Ru₄Cu₃NiP₄ [P4̄3m, no. 215], at the lattice parameters of Ru₄NiPd₃P₄ by PBEsol+DMFT => largest local d moment surviving at long times in the paramagnet 0.068 Bohr magnetons, maximum equal-time d-shell moment 1.480 Bohr magnetons, quasiparticle mass enhancement 1.138
BaMn₂Bi₂ [I4/mmm, no. 139] by DFT (PBEsol) (remark: without LO-TO splitting) => highest optical phonon frequency at Γ 190 cm⁻¹
Sr₂OTe [P4/nmm, no. 129], at the lattice parameters of Ba₂OTe by GW (G0W0 from HSE06) => calculated band-gap energy 3.60 eV
Pb₄CdHgS₄Se₂ [P1, no. 1] by r2SCAN meta-GGA => density ρ 7.251 g/cc, mean nearest-neighbour distance 2.660 Å, a-axis length 6.162 Å, b-axis length 6.189 Å, unit-cell edge length c 9.091 Å, mean separation ⟨d⟩ between cadmium and its 4 closest neighbors 2.626 Å
IrPtAl₂ [Cmme, no. 67], at the lattice parameters of IrCuAl₂ by HSE12+SOC => calculated band-gap energy 0.00 eV
BSi₂Sb [I4̄2d, no. 122] by TASK => D(E) averaged from about 0.2 eV below to about 0.2 eV above EF 0.027 states/eV per atom
Ag₂AuSn₂ [P3m1, no. 156] by HSE06 hybrid DFT => calculated band-gap energy 0.00 eV
ordered Mg₀.₂₅Zn₀.₇₅O [P4̄m2, no. 115], under biaxial strain of +3% in the (001) plane by DFT (PBEsol) (remark: without LO-TO splitting) => highest optical phonon frequency at Γ 563 cm⁻¹
RuPd₂PtGe₂ [P4̄m2, no. 115] by SevenNet-l3i5 (machine-learned potential) => highest Γ-point phonon frequency of the simulation cell 277.9 cm⁻¹
SrMgZn₂HF₇ [Amm2, no. 38] by PET-MAD-S 1.6+D3(BJ) (machine-learned potential) => formation energy -2.88 eV per atom
MgBeHg₂Te₄ [I4̄2m, no. 121] by HSE06 hybrid DFT => calculated band-gap energy 1.41 eV
MgCdVO₄ [Cm, no. 8] by r2SCAN meta-GGA => softest optical mode frequency at q = 0 (negative if unstable) 82.14 cm⁻¹
Zn₂Sn₂AsSb₃ [C2, no. 5] by DFT-LDA => formation energy -0.04 eV per atom
Mg₃ZnSe₃Te [Cm, no. 8] by r2SCAN meta-GGA => cell volume per atom 27.1 Å³/atom
Na2CoSnI6 [R3] by PBEsol+SOC => calculated band-gap energy 0.00 eV
TaNbV₂C₃ [R3m, no. 160] by HSE06 hybrid DFT => D(E) averaged from about 0.2 eV below to about 0.2 eV above EF 0.259 states/eV per atom
Ba₂CuNiO₄ [C2/m, no. 12], under biaxial strain of -2% in the (001) plane by HSE06 hybrid DFT => net spin moment 0.12 μ_B/atom
In₃Al₂GaSb₆ [P31m, no. 157] by r2SCAN meta-GGA => cell volume per atom 32.1 Å³/atom
Rb₂Li₂ThO₄ [C2/m, no. 12] by SG4 => cell volume per atom 16.0 Å³/atom
ordered Cu₃Se₁.₅S₀.₅ [R3, no. 146] by r2SCAN meta-GGA => density ρ 6.598 g/cc, mean nearest-neighbour distance 2.393 Å, a-axis length 6.190 Å, unit-cell edge length c 14.80 Å, mean separation ⟨d⟩ between sulfur and its 6 closest neighbors 2.373 Å, mean separation ⟨d⟩ between selenium and its 6 closest neighbors 2.480 Å
Sr₃Ga₂Se₆ [I4/mmm, no. 139] by DFT (PBEsol) => D(E) averaged from about 0.4 eV below to about 0.4 eV above EF 0.223 states/eV per atom, G_Hill 8.65 GPa, Young's modulus (Voigt–Reuss–Hill average) 24.45 GPa, elastic constant C11 64.59 GPa, elastic constant C12 57.31 GPa, elastic constant C13 24.48 GPa
Li₂CaSi [F4̄3m, no. 216] by DFT (PBEsol) => ν (Hill average) 0.297, longitudinal wave speed cL in a polycrystal 5.840 km/s, transverse sound velocity vt of the polycrystalline aggregate 3.140 km/s, θD from the mean sound velocity 389.1 K
Ba2AuP [R-3m] by PET-MAD-S 1.6+D3(BJ) (machine-learned potential) => elastic constant C44 23.47 GPa, ν (Hill average) 0.281, longitudinal wave speed cL in a polycrystal 3.175 km/s, transverse sound velocity vt of the polycrystalline aggregate 1.753 km/s, θD from the mean sound velocity 177.0 K
Mg₃Zn₃HfO₈ [C2/m, no. 12] by SevenNet-l3i5 (machine-learned potential) => cell volume per atom 11.0 Å³/atom
wurtzite-derived Mg₂PN₃, +1% axial strain in the [001] direction by r²SCAN+D3(BJ) => calculated band-gap energy 4.40 eV [measured: unstrained Mg2PN3 (Cmc21): band gap 5.0 eV (powder, diffuse reflectance)]
Ti3GeN2 [P63/mmc] by r2SCAN meta-GGA => electron-phonon resistivity at 300 K 42.9 micro-ohm cm
NaTl₂NbSe₄ [I4̄2m, no. 121] by PET-MAD-S 1.6 (machine-learned potential) => cell volume per atom 29.7 Å³/atom
Fe2Co2NiPt3 [Fmmm] by MVS => D(E) averaged from about 0.4 eV below to about 0.4 eV above EF 0.655 states/eV per atom, spin polarization ratio near the Fermi energy -62.39 %, maximum site-projected spin moment 3.222 Bohr magnetons
Sc2InAl2N5 [R3m] by GW (G0W0 from r²SCAN) => calculated direct band gap 2.959 eV
Y₂Ni₂Cu [Immm, no. 71] by DFT (PBEsol) => softest optical mode frequency at q = 0 (negative if unstable) 113.0 cm⁻¹
AgPS₃ [Immm, no. 71] by r2SCAN meta-GGA (remark: without LO-TO splitting) => highest optical phonon frequency at Γ 634 cm⁻¹
ScInS₂ [R3̄m, no. 166] by HSE06 hybrid DFT => calculated direct band gap 2.185 eV, direction-averaged hole mass mh (harmonic mean) 0.287 m0